Calculated properties

Formula & Symmetry & System & measured & Method & Remark & Result \\
\hline
Zn4MgO5 & P63mc, no. 186 & - & - & rigid-ion Morse (force field) & - & GH 37.27 GPa; aggregate Young's modulus Y (VRH) 102.9 GPa; energy difference ΔE with respect to the P3m1 arrangement having 20% dissimilar-atom pairs -0.003 meV/atom; VRH Poisson's ratio 0.381; aggregate compressional wave velocity VP 6.105 km/s; transverse elastic wave velocity in the polycrystal 2.681 km/s \\
BaSrTi2O6 (BST50) & Pmm2, no. 25 & uniaxial strain ε = +1.5% along [100] & - & vdW-DF-cx & - & cell volume per atom 12.4 A^3/atom \\
NiPtAs & P4/nmm, no. 129 & - & - & DFT (PBE) & - & theoretical energy band gap 0.00 eV \\
In3B3P5As & P3m1, no. 156 & uniaxial strain ε = -2% along [0001] & - & DFT (PBE) & - & length of lattice vector a 3.714 Å; cell parameter along the c axis 18.76 Å; ρ 4.496 g/cm³; mean NN distance 2.181 Å; minimum first-shell coordination distance d_min of P 1.944 Å; maximum distance from P to its first-shell neighbors 2.459 Å \\
AlPt2Co & R3m, no. 160 & - & - & EAM (force field) & - & elastic stiffness coefficient c44 53.54 GPa; VRH Poisson's ratio 0.362; aggregate compressional wave velocity VP 4.495 km/s; transverse elastic wave velocity in the polycrystal 2.091 km/s; elastic Debye temperature θD 289.2 K \\
HfB2 (hafnium diboride) & P6/mmm, no. 191 & 16 GPa & - & DFT (PBEsol) & - & D(E) averaged from about 0.2 eV below to about 0.2 eV above EF 0.088 states/eV per atom \\
zinc-blende aluminium phosphide & - & - & a = 5.47 Å (zincblende, 298 K), density 2.4 g/cm³ (cubic, 300 K) & DFT (PBEsol) & - & length of lattice vector a 5.471 Å; ρ 2.350 g/cm³; mean NN distance 2.369 Å \\
Sc2O2Te & I4/mmm, no. 139 & - & - & HSE06 hybrid DFT & - & theoretical minimum vertical band gap 2.494 eV \\
VTa4CN4 & Cm, no. 8 & uniaxial strain ε = +3% along [001] & - & PET-MAD-S 1.6 (machine-learned potential) & - & elastic strain energy 14.03 meV/atom; uniaxial stress σ (positive in tension) 13.64 GPa \\
B5AlSb6 & Cm, no. 8 & - & - & SevenNet-0 (machine-learned potential) & - & elastic Debye temperature θD 295.5 K \\
AlGaN2 & P3m1, no. 156 & under biaxial strain of +0.75% in the (0001) plane & - & DFT (PBE) & without LO-TO splitting & top zone-centre optical mode 679 cm^-1 \\
SnCa2Sb & Amm2, no. 38 & biaxially strained by +2.4% in the (010) plane, cell otherwise fixed & - & DFT (PBEsol) & doubtful & elastic strain energy 9.102 meV/atom \\
AlIn3N4 & R3m, no. 160 & under biaxial strain of -3% in the (10-10) plane & - & SevenNet-0 (machine-learned potential) & - & elastic strain energy 20.49 meV/atom; average in-plane stress (tensile positive) -7.567 GPa \\
Al13Pd7Mn6 & R-3, no. 148 & - & - & DFT (PBE) & - & cell volume per atom 14.4 A^3/atom \\
CuFeBC & Amm2, no. 38 & - & - & DFT-LDA & not the ground state & D(E) averaged from about 0.2 eV below to about 0.2 eV above EF 0.623 states/eV per atom; average electron speed at the Fermi level 2.248 10⁵ m/s; maximum local spin moment 0.000 μB \\
RuPdGe & P4/nmm & +1.5% biaxial strain in the (001) plane & - & DFT (PBE) & - & cell volume per atom 15.8 A^3/atom \\
NbTaLu2O8 & P2, no. 3 & - & - & WC & doubtful: it includes the strain energy of another functional's geometry & heat of formation -3.41 eV atom⁻¹ \\
TaHf3Se8 & - & 2D form & - & DFT (PBEsol) & - & heat of formation -1.16 eV atom⁻¹ \\
Al2TaTi & P3m1, no. 156 & - & - & DFT (PBE) & - & cell volume per atom 17.2 A^3/atom \\
TiCa2SiO6 & P4/mmm, no. 123 & - & TiCa2SiO6 (Fm-3m): shear modulus 109 GPa (ultrasonic interferometry) & rigid-ion Morse (force field) & - & GH 111.5 GPa; aggregate Young's modulus Y (VRH) 281.9 GPa; elastic stiffness coefficient c11 289.7 GPa; elastic stiffness coefficient c12 145.2 GPa; elastic stiffness coefficient c13 154.1 GPa; elastic stiffness coefficient c33 304.8 GPa \\
InAgCoCe2 & Pmc21, no. 26 & under biaxial strain of -2% in the (100) plane & - & MACE-MPA-0 (machine-learned potential) & - & cell volume per atom 22.5 A^3/atom \\
NiMnP & P-62m, no. 189 & under biaxial strain of -1.2% in the (0001) plane & - & DFT-LDA & - & net magnetization 0.61 μ_B/atom \\
Nb2PdSe6 & - & 2D form & - & DFT (PBEsol) & - & D(E) averaged from about 0.2 eV below to about 0.2 eV above EF 0.214 states/eV per atom \\
MoWS4 & P-6m2, no. 187 & - & - & PBE+D3(BJ) & - & conduction-band effective mass 0.55 m0 \\